Computed values

We ran HSE06 on FeGd3O6 (Cmc2_1) and found that its computed least direct gap is 4.57 eV, its density is 7.44 g/cm³ and its energy above competing phases is 3 meV/atom.

We ran HSE06 on BaBi2Mo4O16 (C2/c) and found that its computed least direct gap is 3.91 eV.

When LiP3Si3 (Pbam) is calculated with HSE06, the computed least direct gap is 2.01 eV.

When S4SnZn2 (I-4) is calculated with HSE06, the computed least direct gap is 2.58 eV.

When CuO6V2 (P-1) is calculated with HSE06, the computed least direct gap is 3.73 eV.

When BI3 (P6_3/m) is calculated with HSE06, the computed least direct gap is 3.69 eV.

We ran HSE06 on Cd2O4Sn (Pbam) and found that its computed least direct gap is 2.14 eV and its computed band gap with spin-orbit coupling is 2.09 eV.

We ran HSE06 on orthorhombic Ge2Sr and found that its computed least direct gap is 1.04 eV and its computed band gap with spin-orbit coupling is 0.77 eV.

We ran HSE06 on AuO2Sr (C2/m) and found that its computed least direct gap is 2.94 eV.

We ran HSE06 on AsSb3Te3 (R3m) and found that its computed least direct gap is 0.08 eV.

We ran HSE06 on LiO4Tc (P2_1/c) and found that its computed least direct gap is 4.63 eV.

We ran r2SCAN+U on Y3VO6 (Cmc21) and found that its computed least direct gap is 1.81 eV.

We ran r2SCAN+D4 on SbSiTe3 (R-3) and found that its computed least direct gap is 0.79 eV and its computed band gap with spin-orbit coupling is 0.56 eV. Experimentally, it has a band gap of 0.6 eV (powder, optical absorption edge).

We ran HSE06 on Sc2Se2Te (C2/m) and found that its computed least direct gap is 1.30 eV.

When NiO4S (Cmcm) is calculated with r2SCAN+U, the computed least direct gap is 3.95 eV.

We ran HSE06 on Sr2TeF2 (P-3m1) and found that its computed least direct gap is 2.63 eV.